Calculated properties

When SrHfO3 (cubic perovskite, Pm-3m) is measured, the band gap is 6.1 eV.
Task: estimate the GW (G0W0 from LDA) result for SrHfO$_{3}$ (strontium hafnium oxide) (space group R3m).
Answer: calculated band gap 5.85 eV

Q: What does DFT (r2SCAN) give for RbLuAg$_{8}$Sb$_{4}$ (space group C2/m)?
A: The cell volume per atom is 23.0 Å³/atom.

Task: estimate the PBEsol+U result for VAlO$_{3}$ (space group R32) (remark: doubtful: the cell isn't fully relaxed).
Answer: cell volume per atom 9.5 Å³/atom

Task: estimate the MACE-MPA-0 (machine-learned potential) result for Sc$_{4}$GaN$_{5}$ (space group R$\bar{3}$m) (remark: without LO-TO splitting).
Answer: highest phonon wavenumber at q = 0 (without LO–TO splitting) 631 1/cm

In experiments on PbCrO3 (Pm-3m), the ordered moment is 1.9 μB (for Cr, neutron diffraction).
Task: estimate the DFT-PBEsol result for PbCrO$_{3}$ (space group Pm$\bar{3}$m) (remark: not the ground state).
Answer: N(E) within ~0.2 eV of E$_{F}$ 0.587 states/eV per atom, spin polarisation near the Fermi level 99.02 % and largest local magnetic moment (spin contribution) 1.942 μ_B

Q: What does PET-OMat-S (machine-learned potential) give for NbMoNi$_{6}$ (space group P$\bar{6}$m2) (at 2.5 GPa)?
A: The cell volume per atom is 11.9 Å³/atom.

Task: estimate the DFT-PBE result for NbCr$_{5}$B$_{3}$ (space group Pmma).
Answer: cell volume per atom 10.2 Å³/atom

In experiments on SnO2 (P42/mnm), the volume is 11.92 Å³/atom (diffraction).
Task: estimate the optB88-vdW result for alpha-PbO2-type tin(IV) oxide (space group Pbcn).
Answer: cell volume per atom 12.4 Å³/atom

Task: estimate the PBE+D3 result for zinc aluminate spinel (-2.4% biaxial strain in the (001) plane).
Answer: calculated band gap 3.98 eV

Task: estimate the PBE+D3(BJ) result for In3GaSe2S2 (space group R3m) (-1.5% biaxial strain in the (0001) plane, other dimensions held).
Answer: mean nearest-neighbor separation 2.538 Å, shortest In nearest-neighbour distance 2.522 Å and maximum first-shell In–neighbour separation r$_{max}$ 2.781 Å

Task: estimate the GFN1-xTB (tight binding) result for InAl$_{7}$P$_{5}$As$_{3}$ (space group Cm).
Answer: VRH shear modulus G 31.21 GPa, E$_{VRH}$ 80.93 GPa, ν (Hill average) 0.296, estimated Vickers hardness (empirical correlation) 4.713 GPa, longitudinal sound speed in the polycrystalline material 5.789 km s⁻¹ and isotropic aggregate V$_{S}$ 3.114 km s⁻¹

Task: estimate the DFT-PBE result for PdNi$_{3}$Si$_{2}$ (space group P$\bar{3}$m1) (at 3 GPa).
Answer: lattice constant a 3.937 Å, unit-cell edge length c 5.253 Å, D$_{calc}$ 7.976 g/cm^3, mean nearest-neighbor separation 2.381 Å, shortest Si nearest-neighbour distance 2.273 Å and maximum first-shell Si–neighbour separation r$_{max}$ 2.837 Å